When Fe₄CuLiO₈ [C2/m] is calculated with DFT-r2SCAN, the highest magnetic moment on any atom is 3.78 μB, the μ_0M_s is 0.16 T, the absolute spin polarisation at the Fermi level is 3 % and the min(E_non-FM) − EFM is -271 meV per magnetic atom.
We ran r2SCAN+U on FeMnBa₂O₆ [P3̄m1] and found that its highest magnetic moment on any atom is 3.44 μB, its μ_0M_s is 0.00 T, its absolute spin polarisation at the Fermi level is 0.0 % and its min(E_non-FM) − EFM is -34 meV per magnetic atom.
We ran r2SCAN+U on OsMnNi₂O₆ [R3] and found that its highest magnetic moment on any atom is 3.38 μB, its μ_0M_s is 0.57 T and its absolute spin polarisation at the Fermi level is 97 %.
We ran DFT-r2SCAN on Cr₂PbS₄ [Fd3̄m] and found that its highest magnetic moment on any atom is 2.90 μB, its μ_0M_s is 0.46 T and its min(E_non-FM) − EFM is 21.1 meV per magnetic atom.
When UNiO₄ [Imma] is calculated with r2SCAN+U, the highest magnetic moment on any atom is 1.69 μB, the μ_0M_s is 0.00 T and the min(E_non-FM) − EFM is -3 meV per magnetic atom.
We ran r2SCAN+U+rVV10 on high-temperature Ti₃Na₂Cl₈ (remark: the magnetic order is undecided) and found that its highest magnetic moment on any atom is 1.56 μB and its μ_0M_s is 0.08 T.
When Co₂LaNaO₆ [I222] is calculated with DFT-r2SCAN, the highest magnetic moment on any atom is 2.02 μB, the μ_0M_s is 0.58 T, the absolute spin polarisation at the Fermi level is 27 % and the min(E_non-FM) − EFM is 7 meV per magnetic atom.
We ran r2SCAN+U on FeCuLa₂O₆ [R3̄] and found that its highest magnetic moment on any atom is 3.76 μB.
When Tl₃HfLu₄ [I4/mcm] is calculated with DFT-r2SCAN, the highest magnetic moment on any atom is 0.35 μB, the μ_0M_s is 0.04 T, the absolute spin polarisation at the Fermi level is 7 % and the min(E_non-FM) − EFM is 2 meV per magnetic atom.
When Fe₅O₈ [F4̄3m] is calculated with r2SCAN+U, the highest magnetic moment on any atom is 3.83 μB, the μ_0M_s is 1.11 T, the absolute spin polarisation at the Fermi level is 100 % and the min(E_non-FM) − EFM is -126 meV per magnetic atom.
When RbMnCl3 (phase not stated) is measured, the ordered moment is 4.2 μB (for Mn, 4.2 K, from (102) magnetic line, neutron diffraction). We ran DFT-r2SCAN on cubic rubidium manganese trichloride and found that its highest magnetic moment on any atom is 4.39 μB, its μ_0M_s is 0.00 T and its min(E_non-FM) − EFM is -68 meV per magnetic atom.
We ran r2SCAN+U on AgFe3O6 [C2/m] and found that its highest magnetic moment on any atom is 3.95 μB, its μ_0M_s is 0.28 T and its min(E_non-FM) − EFM is -15 meV per magnetic atom.
Measurements on UO2 (fluorite, Fm-3m) find an ordered moment of 1.74 μB (for U, 5 K). We ran DFT-HSE06 on urania [Cmce] and found that its highest magnetic moment on any atom is 1.70 μB, its μ_0M_s is 0.00 T and its min(E_non-FM) − EFM is -4 meV per magnetic atom.
We ran DFT-r2SCAN on ScSr₂O₄ [I4/mmm] and found that its highest magnetic moment on any atom is 0.31 μB, its μ_0M_s is 0.11 T, its absolute spin polarisation at the Fermi level is 100 % and its min(E_non-FM) − EFM is 14 meV per magnetic atom.
When europium(III) oxychloride [R3̄m] is calculated with DFT-r2SCAN, the highest magnetic moment on any atom is 5.97 μB, the μ_0M_s is 1.11 T and the min(E_non-FM) − EFM is 0.0 meV per magnetic atom.
We ran DFT-r2SCAN on KUF4 [Pnma] (remark: the magnetic order is undecided) and found that its highest magnetic moment on any atom is 2.48 μB, its μ_0M_s is 0.00 T and its min(E_non-FM) − EFM is -1 meV per magnetic atom.